DFT results

CrNaO6Si2 pyroxene was studied in vdW-DF2, where its elastic tensor component C33 equals 272 GPa, its elastic tensor component C44 equals 67.8 GPa and its elastic tensor component C66 equals 89.2 GPa.
trigonal lead germanate (Pb5Ge3O11) (P3, No. 143) was studied in rev-vdW-DF2, where its calculated band gap equals 2.35 eV. As measured, it has a band gap of 3.2 eV (single crystal, approximate).
Within LC-ωPBE, spinel mercury chromium sulfide (at the r²SCAN equilibrium geometry) is found to have a calculated band gap of 5.60 eV. Experimentally, it has an optical gap of 1.4 eV (spinel, 298 K).
tetragonal Ag2Lu (I4/mmm, No. 139) was studied in r2SCAN+D3, where its heat of formation equals -0.31 eV/atom.
Within rVV10, C15 Fe2Zr is found to have an atomic volume of 14.6 Å3/atom. In the lab, it shows a volume of 14.83 Å³/atom (diffraction).
tetragonal lithium gadolinium fluoride (LiGdF4) (I4_1/a, No. 88) was studied in B3LYP, where its heat of formation equals -4.04 eV/atom.
Within AM05, rocksalt vanadium nitride (Fm-3m, No. 225) is found to have a spin moment of vanadium of 0.00 μB.
hcp cobalt (P6_3/mmc, No. 194) was studied in HSE06+D3, where its lattice constant a equals 2.451 angstrom and its unit-cell edge length c equals 4.359 angstrom. As measured, it has a = 2.51, c = 4.09 Å (hcp, 298 K).
Within r2SCAN+rVV10, monoclinic B3KO9Zn4 (P2/c, No. 13) is found to have an atomic volume of 12.3 Å3/atom. As measured, B3KO9Zn4 (P2/c) has a volume of 12.70 Å³/atom (diffraction).
Within MS2, tetragonal Cs5P5Se12 (P-4, No. 81) is found to have a heat of formation of -0.67 eV/atom.
Within AM05, orthorhombic perovskite neodymium gallate is found to have an atomic volume of 11.6 Å3/atom. Experiment gives it a volume of 11.44 Å³/atom (diffraction).
B1 potassium chloride was studied in rVV10 (remark: without LO-TO splitting), where its highest Γ-point phonon frequency equals 154 cm-1. When it is measured, the highest zone-centre phonon is 145.4 cm⁻¹.
fluorite-type SrCl2 (Fm-3m) was studied in r2SCAN+rVV10, where its high-frequency dielectric constant equals 2.81. In experiments on it, the electronic permittivity is 2.72 (fluorite).
vacancy-ordered double perovskite cesium tellurium iodide was studied in vdW-DF-cx, where its lattice constant a equals 11.621 angstrom. In experiments on it, a = 11.7 Å.
spinel zinc thiochromite (Fd-3m, No. 227) was studied in RPBE, where its elastic tensor component C33 equals 121 GPa, its elastic tensor component C44 equals 44.5 GPa and its elastic tensor component C66 equals 44.5 GPa.
orthorhombic osmium sesquisilicide (Os2Si3) (Pbcn, No. 60) was studied in optB88-vdW, where its atomic volume equals 14.4 Å3/atom. When Os2Si3 (Pbcn) is measured, the volume is 13.74 Å³/atom (diffraction).
Within r2SCAN+D3, delafossite copper aluminum oxide (R-3m, No. 166) is found to have a heat of formation of -2.30 eV/atom.
orthorhombic BaHo2O5Zn (Pnma, No. 62) was studied in r2SCAN+D4, where its atomic volume equals 13.5 Å3/atom. Experimentally, it has a volume of 13.85 Å³/atom (diffraction).
orthorhombic aluminum tungstate was studied in rev-vdW-DF2, where its heat of formation equals -2.52 eV/atom.
orthorhombic NaO6ScSe2 (Pnma, No. 62) was studied in revTPSS, where its lattice constant a equals 12.826 angstrom, its length of lattice vector b equals 5.530 angstrom and its unit-cell edge length c equals 8.241 angstrom. In the lab, it shows a = 12.807, b = 5.465, c = 8.141 Å (298 K, diffraction, on the paper's own axes).
α-CsCl (Pm-3m) was studied in r2SCAN0, where its B0 equals 19 GPa. Experiment gives it a bulk modulus of 18 GPa (static compression).
marcasite-type ruthenium diarsenide was studied in PBE0, where its calculated band gap equals 1.59 eV. In experiments on RuAs2 (Pnnm), the band gap is 0.69 eV (powder, temperature-dependent resistivity).
skutterudite rhodium triarsenide was studied in PBE0, where its calculated smallest direct gap equals 0.64 eV.
rhombohedral cobalt carbonate (CoCO3) (R-3c, No. 167) was studied in r2SCAN+U, where its heat of formation equals -1.52 eV/atom. When it is measured, the formation enthalpy is -713 kJ/mol (298 K).
antifluorite Na2S (Fm-3m) was studied in B3LYP, where its elastic tensor component C33 equals 56.3 GPa, its elastic tensor component C44 equals 18.6 GPa and its elastic tensor component C66 equals 18.6 GPa. Experiment gives it a C44 of 21.3 GPa (antifluorite).
Within DFT (PBE), CrAs (Pnma) is found to have a G (polycrystalline average) of 70.0 GPa, an effective isotropic Young modulus Y of 167 GPa, an aggregate Poisson's ratio of 0.192, an elastic tensor component C11 of 173 GPa, an elastic tensor component C12 of 63.5 GPa and an elastic tensor component C13 of 59.9 GPa.
orthorhombic GaS9SbSm4 (Aea2, No. 41) was studied in DFT (r2SCAN), where its atomic volume equals 23.1 Å3/atom. When GaS9SbSm4 (Aea2) is measured, the volume is 22.52 Å³/atom (293 K, diffraction).
Within HSE06 with spin-orbit coupling, CsCdInTe3 (C2/c) (on the r2SCAN+rVV10 structure) is found to have a calculated band gap of 1.82 eV. In experiments on it, the band gap is 1.78 eV (monoclinic).
Within DD-r2SCANH with spin-orbit coupling, orthorhombic GeMg2Se4 (Pnma, No. 62) (at the r²SCAN equilibrium geometry) is found to have a calculated smallest direct gap of 2.87 eV. As measured, GeMg2Se4 (Pnma) has a band gap of 2.02 eV (orthorhombic, single crystal).
zinc-blende BeSe (F-43m) was studied in DFT (PBEsol), where its atomic volume equals 16.9 Å3/atom.
Within HSE06+D3, helvine (Be3Mn4O12SSi3) (remark: D3 may have made this false) is found to have an atomic volume of 12.1 Å3/atom. When it is measured, the volume is 12.14 Å³/atom (diffraction).
hexagonal perovskite Ba5O15Ta4 was studied in DFT (r2SCAN), where its static dielectric constant ε0 equals 39.0. When it is measured, the static permittivity is 30 (ceramic, microwave frequency).